Simulation summary

At the DFT (r2SCAN) level, SnPbGe2 (space group #26) ((001) plane strained biaxially by -1.6%) shows a density of states within about 0.2 eV of the Fermi level of 0.073 states/eV per atom, an energy relative to the unstrained cell of 5.706 meV/atom and a mean in-plane stress, positive in tension of -1.921 GPa.

According to PET-MAD-S 1.6 (machine-learned potential), Mg2Pb3S3Se2 (space group #166) has a volume of 24.1 Å³/atom.

According to PET-MAD-S 1.6 (machine-learned potential), La3Au3Sb2AsH3 (space group #146) has a transverse speed of sound in a polycrystal of 1.789 km/s and an elastic Debye temperature of 218.9 K.

At the hybrid DFT (HSE06) level, MgCu2Al (space group #12) shows a theoretical band gap of 0.00 eV.

According to hybrid DFT (HSE06), W2TiSiC4 (space group P3m1) (-1% biaxial strain in the (0001) plane) has a lowest optical phonon at the zone centre (negative if imaginary) of 60.12 cm⁻¹.

According to DFT (r2SCAN), BaKAuF6 (space group #5) has a density of 4.690 g/cm³, a mean distance to the nearest neighbour of 2.241 Å, a lattice constant a of 7.570 Å, a lattice constant b of 6.325 Å, a lattice constant c of 8.139 Å and a β of the conventional cell of 117.7 °.

At the DFT-PBEsol level, InY2AlN4 (space group #82) shows a theoretical smallest direct gap of 1.830 eV.

According to DFT-PBEsol, Nb2MoO8 (space group #1) ((001) plane strained biaxially by +2.4%) has a static dielectric constant of 19.9.

According to DFT-PBEsol, Hf3Si2 (space group #127) ((110) plane strained biaxially by -1%) has a volume of 17.3 Å³/atom.

According to DD-r²SCANH, In2SiGeO7 (space group P21) has a theoretical band gap of 5.77 eV.

According to DFT-PBEsol, Ag2CdPbS4 (space group I-42m) (remark: without LO-TO splitting) has a highest zone-center phonon frequency of 283 cm-1.

At the DFT (r2SCAN) level, MgLaCuP2 (space group #156) (constrained to the MgYCuP2 lattice) shows a mean distance to the nearest neighbour of 2.510 Å and a mean distance from the La site to its 12 nearest neighbours of 3.173 Å.

At the MACE-MPA-0 (machine-learned potential) level, SrCa3Ge4 (space group Cm) shows a bulk modulus of 43 GPa.

According to mBEEF, CaLaPdGa (space group #216) has a volume of 24.6 Å³/atom.

At the PET-OMAD-S (machine-learned potential) level, MgCdHg2S4 (space group I-42m) (remark: without LO-TO splitting) shows a highest zone-center phonon frequency of 334 cm-1.

At the hybrid DFT (HSE06) level, Zr4Ta4ZnAu3 (space group #107) shows a volume of 19.0 Å³/atom.

At the DFT-PBEsol level, GaPbO3 (space group #162) shows a shear modulus (Hill average) of 25.95 GPa, a Young's modulus (Hill average) of 69.62 GPa, an elastic constant C11 of 162.5 GPa, an elastic constant C12 of 63.53 GPa, an elastic constant C13 of 35.51 GPa and an elastic constant C33 of 96.80 GPa.

According to DFT-PBEsol, AgI3 (space group #166) has a formation energy of -0.31 eV/atom.

According to DFT (r2SCAN), MgZnCdS3 (space group #1) has a bulk modulus of 65 GPa.

At the AM05 level, Zn3MoO6 (space group #146) ((0001) plane strained biaxially by +2%) shows a mean electronic relative permittivity of 5.242, a long-wavelength refractive index (mean over directions) of 2.289 and a birefringence (extraordinary less ordinary index) of -0.240.

In the lab, CsCdCl3 (P63/mmc) shows an optical gap of 4.75 eV (optical absorption). According to HSE06@PBE, cubic cesium cadmium trichloride (space group #221) has a theoretical band gap of 2.98 eV.

In the lab, PbSe (Fm-3m) shows a volume of 28.45 Å³/atom (120 K, diffraction). According to PET-OMAD-S (machine-learned potential), zinc blende lead monoselenide has a volume of 38.7 Å³/atom.

At the PBEsol+D3(BJ) level, ordered Ba0.5Sr0.5Te (space group #160) shows a mean electron effective mass of 0.44 m_e.

At the r²SCAN+SOC level, Al2In3P4Sb (space group #160) shows a density of states within about 0.2 eV of the Fermi level of 0.048 states/eV per atom.

Experimentally, NbSe2 (2H, P63/mmc) has a band gap of 0 eV (a metal, no gap). At the optPBE-vdW level, 1T-NbSe2 (space group P-3m1) shows a theoretical band gap of 0.00 eV.

At the DFT (r2SCAN) level, Mg3Hf2TiIr3Ga3 (space group #44) ((001) plane strained biaxially by +3.6%) shows a longest distance from Mg to its first shell of neighbours of 3.380 Å and a strain normal to the (001) plane of -4.706 %.

According to PET-OMat-S (machine-learned potential), Sc6RuP2 (space group #189) has a formation energy of -0.84 eV/atom.

According to AM05, In4AlAsSb4 (space group #160) has a volume of 32.5 Å³/atom.

At the hybrid DFT (HSE06) level, PbSn4SeTe4 (space group #107) shows a volume of 32.1 Å³/atom.

At the DFT (r2SCAN) level, MgSc2Pd3 (space group #123) (at 2.5 gigapascals) shows a volume of 16.9 Å³/atom.

At the hybrid DFT (HSE06) level, CrAu3 (space group #221) shows a net magnetic moment of 1.17 μB/atom.

At the MACE-MPA-0 (machine-learned potential) level, Y6NbSe12 (space group #148) shows a formation energy of -1.53 eV/atom.